DFT results

tetragonal Pd<sub>9</sub>Zr<sub>2</sub>La in #123 was studied in r2SCAN, where its superconducting Tc (mu* = 0.10) equals 0.00 K and its superconducting Tc (mu* = 0.16) equals 0.00 K. Within r2SCAN, chondrodite Mg<sub>5</sub>Si<sub>2</sub>O<sub>8</sub>F<sub>2</sub> is found to have a centre wavenumber of the strongest Raman band of 845 cm^-1, an area fraction of the most intense Raman line in per cent of 60, a scattering efficiency per unit path length and solid angle of the strongest Raman peak of 28 ×10⁻⁹ per cm per sr, a spectrally integrated Raman efficiency (all bands) of 47 ×10⁻⁹ per cm per sr and a mean optical dielectric constant of 2.56. tetragonal TbSF in #129 (at 600 K) was studied in r2SCAN, where its cutoff frequency for 50% of the phonon heat transport in 100 nm grains equals 78 cm^-1 and its cutoff frequency for 90% of the phonon heat transport in 100 nm grains equals 247 cm^-1. PrMnGeO5 in P-1 was studied in r²SCAN+U, where its Pr RMS displacement per axis at 298 K equals 0.070 Å, its Mn RMS displacement per axis at 298 K equals 0.067 Å, its Ge RMS displacement per axis at 298 K equals 0.064 Å and its O RMS displacement per axis at 298 K equals 0.083 Å. In experiments on Si (Fd-3m), the electronic permittivity is 11.85 and the refractive index is 3.4 (rounded). Within HSE06, hexagonal diamond Si is found to have a high-frequency dielectric constant of 11.2, a RI of 3.34, a birefringence Δn of 0.122, a below-gap reflectance of 0.291 and a high-frequency polarizability α<sub>∞</sub> of 3.72 Å³ per formula unit. Within r²SCAN+rVV10, monoclinic BaP<sub>3</sub> in #14 (at 600 K) is found to have a phonon frequency below which 50% of the heat is carried of 40 cm^-1 and a phonon frequency below which 90% of the heat is carried of 95 cm^-1. Within r2SCAN, Sr2AgF6 in Cmce is found to have an Ag a-axis RMS displacement at 298 K of 0.081 Å, a square root of the b-axis mean-square displacement of Ag at 298 K of 0.105 Å, a root-mean-square displacement of silver along the c axis at 298 K of 0.105 Å, a Sr a-axis RMS displacement at 298 K of 0.089 Å, a square root of the b-axis mean-square displacement of Sr at 298 K of 0.086 Å and a root-mean-square displacement of strontium along the c axis at 298 K of 0.086 Å. monoclinic PdAgF<sub>3</sub> in #11 was studied in r2SCAN, where its Ag-projected mean phonon frequency equals 90 cm^-1, its Pd-projected mean phonon frequency equals 191 cm^-1 and its F-projected mean phonon frequency equals 290 cm^-1. Holes in K3SiF7 in P4/mbm was studied in r²SCAN + spin-orbit coupling (remark: The holes are so heavy that they may hop rather than move in bands, which the calculation assumes), where its Seebeck coefficient at 300 K and a carrier concentration of 1e+18 cm⁻³ equals 854 μV K⁻¹, its Seebeck coefficient at 300 K and a carrier concentration of 1e+19 cm⁻³ equals 656 μV K⁻¹, its Seebeck coefficient at 300 K and a carrier concentration of 1e+20 cm⁻³ equals 457 μV K⁻¹ and its Seebeck coefficient at 300 K and a carrier concentration of 1e+21 cm⁻³ equals 258 μV K⁻¹. LiNbO3-type OsLiO<sub>3</sub> in #161 (at 300 K) was studied in r2SCAN, where its κ<sub>lat</sub> equals 18 W/(m·K), its isotopically pure lattice thermal conductivity equals 18 W/(m·K), its lattice thermal conductivity at a grain size of 100 nm equals 10 W/(m·K), its thermal diffusivity α (lattice only) equals 5.8 mm²/s, its C<sub>V</sub> equals 3.14 MJ/(m³ K) and its anharmonic phonon linewidth as a percentage of phonon frequency (weighted by heat capacity) equals 1.4. Within r²SCAN + spin-orbit coupling, holes in Sr2CaMgSe4 in P2/m is found to have a Seebeck coefficient at 600 K and a carrier concentration of 1e+18 cm⁻³ of 585 μV K⁻¹, a Seebeck coefficient at 600 K and a carrier concentration of 1e+19 cm⁻³ of 388 μV K⁻¹, a Seebeck coefficient at 600 K and a carrier concentration of 1e+20 cm⁻³ of 205 μV K⁻¹ and a Seebeck coefficient at 600 K and a carrier concentration of 1e+21 cm⁻³ of 74 μV K⁻¹. Within r2SCAN, rhombohedral ScMg<sub>2</sub>BiO<sub>6</sub> in #146 is found to have a root-mean-square displacement of oxygen along the c axis at 298 K of 0.077 Å and an rms vibrational amplitude of oxygen in a direction perpendicular to c at 298 K of 0.071 Å. orthorhombic Li<sub>2</sub>SiO<sub>3</sub> in #36 was studied in r2SCAN, where its max. EO coefficient r<sub>ij</sub> equals 2.15 pm/V, its maximum electro-optic figure of merit n³r equals 9.05 pm/V and its maximum electro-optic figure of merit n³r/ε (ε along the field) equals 1.25 pm/V. Ba4TeSeS2 in P2/m was studied in r²SCAN+rVV10, where its Se a-axis RMS displacement at 298 K equals 0.111 Å, its square root of the b-axis mean-square displacement of Se at 298 K equals 0.108 Å, its root-mean-square displacement of selenium along the c axis at 298 K equals 0.110 Å, its S a-axis RMS displacement at 298 K equals 0.110 Å, its square root of the b-axis mean-square displacement of S at 298 K equals 0.107 Å and its root-mean-square displacement of sulfur along the c axis at 298 K equals 0.110 Å. Electrons in the conduction band of cubic SnSrF<sub>6</sub> in #225 was studied in HSE06 + spin-orbit coupling, where its peak thermoelectric power factor per relaxation time at 300 K equals 3.4 ×10¹⁰ W/(m K² s), its peak thermoelectric power factor per relaxation time at 600 K equals 9.2 ×10¹⁰ W/(m K² s) and its peak thermoelectric power factor per relaxation time at 900 K equals 16 ×10¹⁰ W/(m K² s). trigonal KCaBe<sub>2</sub>B<sub>2</sub>O<sub>6</sub>F in #163 was studied in r2SCAN, where its root-mean-square displacement of potassium along the c axis at 298 K equals 0.096 Å, its rms vibrational amplitude of potassium in a direction perpendicular to c at 298 K equals 0.105 Å, its root-mean-square displacement of calcium along the c axis at 298 K equals 0.080 Å, its rms vibrational amplitude of calcium in a direction perpendicular to c at 298 K equals 0.086 Å, its root-mean-square displacement of beryllium along the c axis at 298 K equals 0.093 Å and its rms vibrational amplitude of beryllium in a direction perpendicular to c at 298 K equals 0.073 Å.